PW91 predicts that Pd2CuSn (space group P-6m2) has a volume per atom of 18.7 Å^3/atom. PBE+D3(BJ) gives Cu2AsBr (space group P3m1) a volume per atom of 20.2 Å^3/atom. DFT (r2SCAN) predicts that IrPt3Ge2Si2 (space group Pm) (+2% biaxial strain in the (001) plane) has a density of states within about 0.2 eV of the Fermi energy of 0.260 states/eV per atom. PET-OMAD-S (machine-learned potential) predicts that In5AlP6 (space group P-4m2) (at 3 GPa) has a volume per atom of 23.5 Å^3/atom. AM05 gives CuBe4As3 (space group P-6m2) (remark: doubtful: it includes the strain energy of another functional's geometry) a ΔE_f of 0.49 eV/atom. DFT-PBEsol gives Ga2Al2B3As7 (space group I-4m2) (remark: without LO-TO splitting) a highest optical phonon frequency at Γ of 599 cm⁻¹. PET-MAD-S 1.6 (machine-learned potential) predicts that CdAl2HfO6 (space group P-3m1) (ε_biax = -1.5% in the (0001) plane) has a volume per atom of 11.0 Å^3/atom. DFT (LDA) gives LiLa4CuO8 (space group Cmmm) (+2.4% axial strain along [100] at fixed cross-section) an average nearest-neighbor distance ⟨d_NN⟩ of 2.110 Å, a distance from copper to the closest atom in its first coordination shell of 1.806 Å and a largest Cu–ligand distance in the first coordination shell of 1.806 Å. Experimentally, unstrained ZrO2 (monoclinic, P21/c) has a smallest direct gap of 5.3 eV (electron energy loss spectroscopy). HSE06@PBE predicts that polar orthorhombic ZrO2 (-1.2% [100] uniaxial strain) has a calculated smallest direct gap of 6.038 eV. PET-OMAD-S (machine-learned potential) gives HfZrTi2Si4 (space group Pm) (+3% uniaxial strain along [001]) a volume per atom of 16.0 Å^3/atom. DFT-PBEsol predicts that CoCu3 (space group P63/mmc) has a volume per atom of 11.1 Å^3/atom. DFT (r2SCAN) gives paraelectric SrBi2Ta2O9 (space group I4/mmm) (ε_biax = -1% in the (001) plane) (remark: doubtful: the result may have an error that comes from the set-up or the analysis) an effective mass of electrons of 0.47 m0. DFT-PBE predicts that Pb2BiTaO6 (space group Amm2) (+1% biaxial strain in the (001) plane) has a calculated VBM–CBM gap of 1.60 eV. In the lab, Ba2SnO4 (I4/mmm) at ambient pressure shows a volume of 16.17 Å³/atom (diffraction). rigid-ion Morse (force field) predicts that Ba2SnO4 (space group Pnma) (at 6 GPa) has a volume per atom of 17.4 Å^3/atom. DFT-PBEsol predicts that double perovskite MgLa2TiO6 (+1.6% [100] uniaxial strain) has an effective mass of electrons of 2.03 m0. DFT-PBEsol predicts that PtCu4 (space group R-3m) (ε_biax = +0.5% in the (0001) plane) has a density of states within about 0.2 eV of the Fermi energy of 0.337 states/eV per atom, an E_strained − E_unstrained of 0.652 meV/atom and a mean in-plane stress σ_∥ (positive = tensile) of 1.773 GPa. TPSS gives W2SnGeO8 (space group Cmm2) (remark: doubtful: the gap is so narrow that the bands may be crossed or inverted) a calculated VBM–CBM gap of 0.05 eV. SevenNet-l3i5 (machine-learned potential) predicts that Ga7Sb2As5 (space group R3m) has a G_Hill of 26.07 GPa, a Hill-averaged Young's modulus of 67.33 GPa, a second-order elastic constant C11 of 93.16 GPa, a second-order elastic constant C12 of 37.90 GPa, a second-order elastic constant C13 of 32.30 GPa and a second-order elastic constant C33 of 93.18 GPa. DFT-PBEsol gives Zn4SeTe3 (space group Pmm2) a G_Hill of 24.85 GPa, a Hill-averaged Young's modulus of 64.52 GPa, a Hill-averaged Poisson ratio of 0.298, a polycrystalline P-wave velocity of 3.907 km s⁻¹ and a polycrystalline transverse sound velocity of 2.094 km s⁻¹. DFT (r2SCAN) predicts that SrCaTi2O6 (space group P4/mmm) has a density ρ of 4.519 g/cc, an average nearest-neighbor distance ⟨d_NN⟩ of 2.103 Å, a lattice parameter a of 5.497 Å, a c-axis length of 3.884 Å and an average distance from the Sr site to its 12 nearest neighbors of 2.756 Å. DFT-PBEsol predicts that LiAgCl2 (space group P4/mmm) has an effective mass of electrons of 0.29 m0. PET-MAD-S 1.6 (machine-learned potential) predicts that beta-Ge3N4 has a volume per atom of 12.3 Å^3/atom. DFT (LDA) predicts that AlZn (space group P4/mmm) (remark: without LO-TO splitting) has a highest optical phonon frequency at Γ of 197 cm⁻¹. LAK gives TaNbO4 (space group Cmmm) (at 20 GPa) a density of states within about 0.2 eV of the Fermi energy of 0.404 states/eV per atom. DFT-PBE predicts that WMo3N4 (space group P-3m1) (+1% biaxial strain in the (0001) plane) has a lattice parameter a of 2.886 Å, a c-axis length of 11.40 Å, a density ρ of 10.66 g/cc, an average nearest-neighbor distance ⟨d_NN⟩ of 2.177 Å, a distance from nitrogen to the closest atom in its first coordination shell of 2.156 Å and a largest N–ligand distance in the first coordination shell of 2.218 Å. CHGNet 0.3.0 (machine-learned potential) predicts that VRuO4 (space group Cmmm) (ε_biax = +1% in the (001) plane) (remark: doubtful: it relaxed to a cell whose proportions differ from the given one's by over 8%) has a volume per atom of 10.8 Å^3/atom. DFT (r2SCAN) gives Ge2ZrTiO6 (space group P4/mmm) a volume per atom of 12.8 Å^3/atom. EAM (force field) predicts that TaW (space group Cmmm) (ε_biax = +1.2% in the (001) plane) has an E_strained − E_unstrained of 6.066 meV/atom and a mean in-plane stress σ_∥ (positive = tensile) of 4.720 GPa. PBEsol+D3 predicts that wurtzite ZnSe (space group P63mc) has a lowest zone-centre optic mode frequency (negative when imaginary) of 43.92 cm⁻¹. PBE+D3(BJ) gives Mo3ReS8 (space group Pmm2) (+1.5% uniaxial strain along [010]) a largest Mo–ligand distance in the first coordination shell of 2.440 Å. Experimentally, unstrained NaGe3P3 (Pmc21) has an optical gap of 2.06 eV (at an unstated temperature, by diffuse reflectance). PBE+D3 gives NaGe3P3 (space group Pmc21) (ε_biax = -3% in the (001) plane) a calculated VBM–CBM gap of 1.12 eV. GFN1-xTB (tight binding) predicts that In2GaP3 (space group P3m1) (ε_biax = +2% in the (0001) plane) has a volume per atom of 25.5 Å^3/atom.